Calculated properties

crystal  space group  system  measured  method  remark  result
Bi4SSe5  -  Pb_Bi center (site 2 of 4) in a sheet, 1-in-8 replacement  -  PBE+D3  doubtful: the moment doesn't fit the electron count, so bands are partly filled on this k-mesh  total magnetic moment per cell 0.738 Bohr magnetons; largest local magnetic moment (spin contribution) 0.077 Bohr magnetons
SnGeO4  P21/c  neutral Ge-on-Sn antisite, 24-atom cell  -  DFT-LDA  -  computed width of the largest electronic gap close to EF 0.339 eV; computed gap between the highest occupied and lowest unoccupied levels 0.339 eV
NbTiN2  P3m1  -  -  DFT (PBE)  -  mean density of states in a window of roughly ±0.4 eV centred on EF 0.620 states/eV per atom
Sr2PdO3(100) slab  Immm  thickness t = 5.4 Å  -  DFT (PBE)  -  work function φ 3.34 eV
Al2PAs(11-20) slab  R3m  thickness t = 7.9 Å  -  r2SCAN meta-GGA  -  mean NN distance 2.355 Å; vertical distance between the film's topmost and bottommost nuclei 6.519 Å; minimum atomic pair distance r_min 2.314 Å
In2AlGaO6  Cm  -  -  DFT (PBEsol)  doubtful  directionally averaged hole effective mass (harmonic mean) 8.059 m_e
ScAl3N4  Pm-3m  -  -  HSE06 hybrid DFT  -  computed width of the largest electronic gap close to EF 3.465 eV; computed gap between the highest occupied and lowest unoccupied levels 3.465 eV
HfSnO4  Cmmm  Al substituting for Sn, under +1.6% of biaxial strain in the (100) plane ({110} on the underlying tetragonal axes), 1 in 4  -  revPBE  doubtful: it includes the strain energy of another functional's geometry  substitution energy E_sub -0.86 eV
HfO2  P42/nmc  (100) surface, 7.1 Å film  -  DFT (PBEsol)  -  mean NN distance 2.000 Å; vertical distance between the film's topmost and bottommost nuclei 5.630 Å; minimum atomic pair distance r_min 1.983 Å
Ga3Al2P2As3  Imm2  -  -  DFT (PBE)  -  cell length a 3.994 Å; cell length b 19.95 Å; length of lattice vector c 5.642 Å
calcium zirconium trioxide  P3m1  -  CaZrO3 (GdFeO3-type perovskite, Pnma): bulk modulus = 154 GPa (isothermal, from high-pressure compression)  DFT (PBE)  -  bulk modulus 139 GPa
Cs2SiCl3F3  Fmm2  -  -  DFT-LDA  -  directionally averaged hole effective mass (harmonic mean) 1.136 m_e
tantalum(V) oxide  Cmmm  -  Ta2O5 (phase not stated): band gap = 4.0 eV (approximate)  HSE06@PBE  -  computed width of the largest electronic gap close to EF 4.044 eV; computed gap between the highest occupied and lowest unoccupied levels 4.044 eV
AlIn3Ga2Se6  -  sheet  -  LAK  doubtful: it includes the strain energy of another functional's geometry  mixing energy relative to isostructural AlGa5Se6 and AlIn5Se6 sheets 7 meV atom⁻¹
Sc2InGaO6  R3  Ga_i[0] center, 40 atoms per supercell  -  DFT (PBEsol)  -  maximum atomic displacement in the host lattice 1.589 Å
PdAu  R-3m  Cd_Au center, in-plane biaxial strain of +0.8%, (0001) orientation (pseudocubic {111}), 1-in-16 substitution  -  DFT (PBEsol)  -  cell length a 2.840 Å; length of lattice vector c 13.59 Å; average nearest-neighbor distance at the 12-coordinate dopant site 2.824 Å; atomic volume change ΔΩ/Ω0 -0.084 %
Cd2I2BrCl  -  2D sheet  -  r2SCAN meta-GGA  -  mean NN distance 2.811 Å; distance between the outermost atomic planes 3.585 Å; cell length a 8.282 Å; cell length b 14.10 Å; mean bond length at the I site for 3-fold coordination 2.972 Å; mean bond length at the Br site for 3-fold coordination 2.820 Å
zirconium(IV) telluride  P-3m1  (0001) biaxial strain, ε∥ = +1%  -  PBE+D3(BJ)  -  mean density of states in a window of roughly ±0.4 eV centred on EF 0.342 states/eV per atom
CGeSi4(010) slab  Imm2  thickness t = 5.4 Å  -  PET-OMat-S (machine-learned potential)  -  E_surf 1.16 J/m^2
ferroelectric lithium metatantalate  R3c  Pb_Li center, 1-in-8 replacement  -  PET-OMat-S+D3(BJ) (machine-learned potential)  -  substitution energy E_sub 4.17 eV
θ-aluminium oxide(100) slab  -  thickness t = 22.9 Å  -  DFT (PBE)  -  ionization energy 6.99 eV
InGaS3  Cm  -  InGaS3 (P61): band gap = 2.73 eV (imaging spectroscopic ellipsometry)  HSE06@PBE  -  computed Eg^dir 1.630 eV
yttrium orthotantalate(100) slab  P21  thickness t = 5.2 Å  -  HSE06@PBE  -  conduction band minimum below the vacuum level 3.23 eV
calcite-type GaBO3  R-3c  neutral B vacancy, 40-atom cell, from the pure elements  -  DFT (PBEsol)  -  energy of formation 10.62 eV
Hg2ZnTe3(010) slab  Imm2  thickness t = 13.8 Å  -  PBEsol+D3  -  conduction band minimum below the vacuum level 4.18 eV
ZrTaNb2N4  P3m1  -  -  DFT (PBEsol)  -  cell length a 2.995 Å; length of lattice vector c 11.04 Å; crystal density 9.950 g/cm3; mean NN distance 2.194 Å; minimum atomic pair distance r_min 2.168 Å
SnAsSe3  R-3  2D sheet, 2-layer  -  rev-vdW-DF2  -  energy of cleavage 0.25 J/m^2
wurtzite indium mononitride  P63mc  -  band gap = 0.7 eV (photoluminescence)  HSE06 hybrid DFT  -  computed band gap Eg 0.85 eV
GeSi3  P3m1  P_Si center (site 6 of 9), 11.1% P doping  -  SCAN  doubtful  total magnetic moment per cell 0.142 Bohr magnetons; largest local magnetic moment (spin contribution) 0.022 Bohr magnetons
caesium dihydrogen phosphate  P21/m  -  density = 3.304 g/cm³ (298 K), a = 7.912, b = 6.383, c = 4.88 Å (X-ray diffraction, on the paper's own axes)  DFT (PBE)  -  crystal density 3.107 g/cm3; mean NN distance 1.486 Å; cell length a 4.954 Å; cell length b 6.452 Å; length of lattice vector c 7.997 Å; angle β between the conventional lattice vectors a and c 106.0 deg
HfNi2Si2(100) slab  I4/mmm  thickness t = 3.7 Å  -  DFT (PBEsol)  -  mean NN distance 2.313 Å; vertical distance between the film's topmost and bottommost nuclei 2.383 Å; minimum atomic pair distance r_min 2.220 Å
WCuAl4(110) slab  Cmme  thickness t = 9.0 Å  -  DFT (PBEsol)  -  E_surf 1.52 J/m^2